Computed values

## silicon carbide (SiC) (Imm2, No. 44), at a pressure of 8 GPa
PET-MAD-S 1.6 (machine-learned potential) results
remark: without LO-TO splitting
top zone-centre optical mode: 939 1/cm
observed: SiC (3-layer polytype, F-43m) at ambient pressure: highest zone-centre phonon 795 cm⁻¹ (Raman)

## AuCs3I2 (Immm, No. 71)
r2SCAN+SOC results
average volume per atom: 55.5 Å3/atom

## D022 vanadium trialuminide, +1.6% strain along the [100] axis, no transverse cell relaxation
DFT-r2SCAN results
⟨d_NN⟩: 2.669 Å
shortest Al–neighbor distance in the first coordination shell: 2.669 Å
longest Al bond length in the first coordination shell: 2.809 Å

## W2Zr3 (I4/mmm, No. 139)
DFT-r2SCAN results
average volume per atom: 19.8 Å3/atom

## Nb2Cu3 (Immm)
SevenNet-0 (machine-learned potential) results
lowest optical-branch frequency at the BZ center (negative for an imaginary mode): 22.78 1/cm

## Al4GaN2As3 (R3m, No. 160), (0001) in-plane biaxial strain of +1.5%, no out-of-plane cell relaxation
DFT-PBEsol results
remark: without LO-TO splitting
top zone-centre optical mode: 680 1/cm

## Au2Y3Ge (P4/mmm, No. 123)
DFT-HSE06 results
theoretical bandgap energy: 0.00 eV

## Pt3SnSe8 (C2/m, No. 12)
OFR2 results
remark: doubtful: it includes the strain energy of another functional's geometry
E_form: -0.43 eV/atom